Computed values

| Formula | Space group | System | Functional | Remark | Result | experiment |
|---|---|---|---|---|---|---|
| lutetium indium oxide Lu$_6$In$_2$O | Fm$\bar{3}$m, no. 225 | under biaxial strain of +2% in the (001) plane | AM05 | - | density of states within about 0.2 eV of the Fermi level 0.896 states/eV per atom | - |
| C$_6$H$_8$Cl$_2$N$_2$Ni | P2/c, no. 13 | - | M06-2X | - | calculated band gap 7.40 eV | - |
| Ga$_4$GeSb$_2$Te | Cm, no. 8 | - | SevenNet-0+D3(BJ) (machine-learned potential) | - | transverse speed of sound in a polycrystal 1.507 km/s; elastic Debye temperature 166.8 K | - |
| Pt-Cu-Al compound Pt$_2$CuAl$_4$ | R$\bar{3}$m, no. 166 | - | SevenNet-0 (machine-learned potential) | - | elastic constant C44 16.68 GPa; Poisson's ratio (Hill average) 0.433; longitudinal speed of sound in a polycrystal 4.349 km/s; transverse speed of sound in a polycrystal 1.496 km/s; elastic Debye temperature 203.6 K | - |
| Bi2YInO6 | Pc | +1.2% biaxial strain in the (001) plane | r2SCAN meta-GGA | - | longest distance from In to its first shell of neighbours 2.243 Å; strain normal to the (001) plane -1.424 % | - |
| YScGa6 | P4/mmm | - | DFT (PBEsol) | - | formation energy -0.56 eV per atom | - |
| SrCuSBr | P4/nmm, no. 129 | - | CAM-B3LYP | - | calculated band gap 4.47 eV | - |
| iron platinum silicide FePtSi | P6$_3$/mmc, no. 194 | - | PBEsol+SOC | - | density of states within about 0.2 eV of the Fermi level 0.913 states/eV per atom; largest spin moment on one atom 2.358 μB; largest orbital moment on one atom, in size 0.048 μB | - |
| thortveitite-type Sc2Ge2O7 | C2/m | at 12 GPa | r2SCAN meta-GGA | - | volume 11.6 Å³ per atom | - |
| ZrGe | P63/mmc | - | MACE-MPA-0 (machine-learned potential) | doubtful: it relaxed to a cell whose proportions differ from the given one's by over 8% | formation energy -0.60 eV per atom | - |
| Heusler Co$_2$MnGa | - | - | DFT (PBEsol) | - | elastic Debye temperature 483.4 K | Debye temperature = 360 K (L21 full Heusler, single crystal, calorimetric, specific heat) |
| In5GaP3Sb3 | P3m1 | - | PET-MAD-S 1.6 (machine-learned potential) | - | formation energy -0.26 eV per atom | - |
| MgMnRu2 | R-3m | -1.5% biaxial strain in the (0001) plane | r2SCAN meta-GGA | - | density of states within about 0.4 eV of the Fermi level 0.957 states/eV per atom; largest spin moment on one atom 3.082 μB; energy relative to the unstrained cell 7.140 meV/atom; mean in-plane stress, positive in tension -5.693 GPa | - |
| MnNiGe4 | P4/mmm | - | DFT (PBEsol) | - | volume 14.7 Å³ per atom | - |
| Mo2STe3 | P3m1 | - | rev-vdW-DF2 | - | lattice constant a 3.451 Å; lattice constant c 27.26 Å; density 7.167 g/cm³; mean distance to the nearest neighbour 2.638 Å; shortest distance from S to its first shell of neighbours 2.458 Å; longest distance from S to its first shell of neighbours 2.459 Å | - |
| Sc-Pd-Hg compound Sc$_3$Pd$_2$Hg | P4/mmm, no. 123 | - | HSE06 hybrid DFT | - | volume 19.2 Å³ per atom | - |
| Sr-Zn-Ga compound SrZn$_3$Ga | I4mm, no. 107 | under biaxial strain of +1.5% in the (110) plane | MS2 | - | density of states within about 0.2 eV of the Fermi level 0.447 states/eV per atom | - |
| Cu$_2$ZnSiTe$_4$ | Aem2, no. 39 | - | PBE0 | - | median energy of the optical transitions 5.203 eV | - |
| calcium copper tungsten oxide Ca$_2$CuWO$_6$ | C2/m, no. 12 | - | r2SCAN meta-GGA | - | density 5.893 g/cm³; mean distance to the nearest neighbour 1.995 Å; lattice constant a 9.868 Å; lattice constant b 5.357 Å; lattice constant c 5.330 Å; β of the conventional cell 122.1 ° | - |
| Rb2AgBr7 | I4/mmm | - | WC | doubtful: it includes the strain energy of another functional's geometry | formation energy -0.92 eV per atom | - |
| Ca$_2$CoPO$_6$ | Fm$\bar{3}$m, no. 225 | - | DFT (PBEsol) | - | elastic constant C44 114.1 GPa; largest spin moment on one atom 2.847 μB; Poisson's ratio (Hill average) 0.277; longitudinal speed of sound in a polycrystal 8.461 km/s; transverse speed of sound in a polycrystal 4.700 km/s; elastic Debye temperature 727.7 K | - |
| KYHfTiO$_6$ | F$\bar{4}$3m, no. 216 | - | MS1 | - | hole mass (harmonic mean over directions) 1.214 m_e | - |
| V-Mo-Cr compound V$_3$Mo$_2$Cr$_4$ | P$\bar{3}$m1, no. 164 | - | MACE-MPA-0 (machine-learned potential) | - | volume 13.1 Å³ per atom | - |
| hematophanite-type Pb$_4$Fe$_3$O$_8$Br | - | at 3 GPa | HSE06 hybrid DFT | - | magnetic moment 0.94 μB per atom | - |